compound & symmetry & case & experiment & theory & remark & result \\
\hline
Ag2SnSeS2 & Cc & gap: HSE06, wavelength: 589, thickness: 500 & - & r²SCAN with independent particles and HSE06's gap, where absorption reaches 1 per μm & - & photon energy at which absorption reaches 1 per μm 0.94 eV \\
cubic SrCu3O4 & No. 223 & - & - & r²SCAN+U & - & largest atomic moment 0.58 μB; magnetisation 0.00 T; lead of parallel spins over the best other order -69 meV per magnetic atom \\
monoclinic HfSnO4 & No. 13 & temperature: 300 & - & Boltzmann equation in r²SCAN & - & mean lattice thermal conductivity in r2SCAN at 300 K 15.83 W/(m K); lattice thermal conductivity in its worst direction at 300 K by the Boltzmann equation in r2SCAN 12.79 W/(m K); ratio of the best direction's lattice thermal conductivity to the worst's at 300 K by the Boltzmann equation in r2SCAN 1.42; mean width of the phonons, as a share of their frequency, at 300 K by the Boltzmann equation in r2SCAN 1.08 %; share of the lattice thermal conductivity that is tunnelling between modes at 300 K by the Boltzmann equation in r2SCAN 1.94 % \\
tetragonal HoCrO4 & No. 141 & - & - & r²SCAN+U, quasi-harmonic to first order & - & mean linear thermal expansion at 300 K by r2SCAN+U 3.7 10⁻⁶/K; mean linear thermal expansion from 300 to 1000 K by r2SCAN+U 4.7 10⁻⁶/K; mean Grüneisen parameter at 300 K by r2SCAN+U 0.65; thermal pressure coefficient at 300 K by r2SCAN+U 1.56 MPa/K \\
orthorhombic MnVO4 & No. 63 & temperature: 300, grain: 50 & - & r²SCAN+U+rVV10 & - & share of the heat-carrying phonons' scattering that is by four-phonon collisions at 300 K by the Boltzmann equation in r2SCAN+U 3.7 %; free path beyond which half of the heat is carried at 300 K by the Boltzmann equation in r2SCAN+U 18.1 nm; share of the lattice thermal conductivity in r2SCAN+U with dispersion forces at 300 K that is left in grains of 50 nm 66.0 % \\
monoclinic SrZrGeO5 & No. 15 & - & - & r²SCAN & - & formation energy -2.98 eV/atom \\
BeInAlTe4 & I-4 & - & - & Boltzmann equation in r²SCAN & - & share of the lattice thermal conductivity that is tunnelling between modes at 300 K by the Boltzmann equation in r2SCAN 0.52 %; ratio of the best direction's lattice thermal conductivity to the worst's at 300 K by the Boltzmann equation in r2SCAN 1.01; lattice thermal conductivity in its worst direction at 300 K by the Boltzmann equation in r2SCAN 5.55 W/(m K); mean width of the phonons, as a share of their frequency, at 300 K by the Boltzmann equation in r2SCAN 0.77 %; mean lattice thermal conductivity in r2SCAN at 300 K 5.58 W/(m K) \\
rhombohedral BaHf(BO3)2 & No. 167 & - & - & PBE0 & - & calculated least direct gap 7.47 eV; calculated band gap with spin-orbit coupling 7.46 eV; density 5.49 g/cm³ \\
C49 TiSi2 & - & - & - & isotropic Eliashberg theory in r²SCAN & - & superconducting temperature by isotropic Eliashberg theory 0.0 K \\
tetragonal ordered Mg0.5Hg0.25Cd0.25Se & No. 121 & - & - & r²SCAN+rVV10 & - & lattice thermal conductivity along a at 300 K by the Boltzmann equation in r2SCAN 2.22 W/(m K); lattice thermal conductivity along b at 300 K by the Boltzmann equation in r2SCAN 2.22 W/(m K); lattice thermal conductivity along c at 300 K by the Boltzmann equation in r2SCAN 1.24 W/(m K); free path beyond which half of the heat is carried at 300 K by the Boltzmann equation in r2SCAN 15.3 nm; mean lattice thermal conductivity with one isotope of each element at 300 K by the Boltzmann equation in r2SCAN 1.92 W/(m K); share of the heat-carrying phonons' scattering that is by four-phonon collisions at 300 K by the Boltzmann equation in r2SCAN 27.8 % \\
Cu3Au-type LiAu3 & - & - & - & r²SCAN, from the Fermi surface & - & mean plasma frequency 6.65 eV \\
triclinic Ga2Si3O8 & No. 2 & no spin & - & r²SCAN & - & density 3.14 g/cm³; cohesive energy 5.80 eV/atom \\
trigonal ScHf2N3(10-12) slab & No. 164 & - & - & r²SCAN & - & surface energy 1.64 J/m2 \\
Ca2NiWO6 & P21/c & - & - & r²SCAN+DMFT at 600 K with no U on the anions & - & photon energy at which an insulator's absorption reaches 5 per μm by DMFT 3.3 eV; solar absorptance of an insulator's 200 nm film by DMFT 3 %; absorption coefficient at 633 nm by DMFT 0.0 per μm; reflectance at 633 nm by DMFT 15 %; gap of the paramagnet in DMFT's optics 3.1 eV \\
CsPt2Bi2 & C2/m & - & - & r²SCAN+rVV10 & - & plasma frequency along a 1.54 eV; plasma frequency along b 4.50 eV; plasma frequency along c 4.19 eV; highest plasma frequency of any direction 4.50 eV \\
tetragonal GdZrCo4B4 & No. 123 & - & - & r²SCAN & - & bulk modulus 184 GPa \\
orthorhombic Sc4CO & No. 74 & - & - & r²SCAN & - & density 3.52 g/cm³; energy above competing phases 48 meV/atom; cohesive energy 5.81 eV/atom; states at Fermi level 0.68 per eV per atom \\
tetragonal Ti6ON2 & No. 136 & - & - & r²SCAN & - & magnetic moment 0.00 μB/atom \\
orthorhombic HfCrSi & No. 62 & - & - & r²SCAN & - & volume 15.8 Å³/atom \\
SrLaZn10 & Pmmm & - & - & r²SCAN & - & density 6.76 g/cm³; energy above competing phases 10 meV/atom; cohesive energy 2.00 eV/atom; states at Fermi level 0.34 per eV per atom \\
triclinic Ta2S9 & No. 2 & - & - & r²SCAN+rVV10 & - & formation energy -0.63 eV/atom \\
hexagonal ScPdSn & No. 189 & - & - & r²SCAN & - & bulk modulus 114 GPa \\
cubic Ti2WTc & No. 225 & - & - & r²SCAN & - & shear modulus 27 GPa; Young's modulus 77 GPa \\
tetradymite-type Sb2Te2Se & R-3m & - & - & an independent-particle absorption spectrum (r²SCAN, shifted to G0W0's gap) & - & long-wave birefringence by independent particles 0.549; spread of the onset of absorption between polarisations 0.06 eV; long-wave refractive index by independent particles 5.32; electronic permittivity by independent particles 28.33; calculated height of the onset of absorption above the band gap 0.37 eV \\
BaSi4O9 & P-6c2 & - & - & HSE06, on the structure from r²SCAN, of the electrons alone, at long wavelengths & - & refractive index in HSE06 1.643; birefringence in HSE06 0.023 \\
monoclinic PmTiO3Cl & No. 12 & - & - & HSE06 & 4f levels left out & calculated band gap 5.05 eV \\
D019 Mn3Ge & - & - & - & r²SCAN & - & chroma C* 2; lightness L* 76; redness a* 1; yellowness b* 2; least plasma energy over polarisations 2.58 eV; ratio of the second-greatest to the greatest of the three principal plasma energies 0.94 \\
orthorhombic AgZnGaTe3(510) slab & No. 20 & - & - & r²SCAN+rVV10 & - & surface energy 0.49 J/m2 \\
tetragonal CuIn2PSe2 & No. 119 & - & - & HSE06 & - & calculated band gap 0.78 eV \\
chalcopyrite CuGaTe2 & - & temperature: 300 & thermal conductivity 5.5 W/(m K) (polycrystal, 97% dense, 300 K, absolute steady-state method) & Boltzmann equation in the hybrid HSE06 & - & mean lattice thermal conductivity at 300 K by the Boltzmann equation in HSE06 9.87 W/(m K); lattice thermal conductivity in its worst direction at 300 K by the Boltzmann equation in HSE06 9.69 W/(m K); ratio of the best direction's lattice thermal conductivity to the worst's at 300 K by the Boltzmann equation in HSE06 1.06; mean width of the phonons, as a share of their frequency, at 300 K by the Boltzmann equation in HSE06 1.07 %; share of the lattice thermal conductivity that is tunnelling between modes at 300 K by the Boltzmann equation in HSE06 1.25 % \\
hexagonal YGaO3 & No. 185 & - & - & HSE06 & - & calculated band gap 4.74 eV \\
DyTiSi & P4/nmm & - & - & r²SCAN & - & bulk modulus 95 GPa \\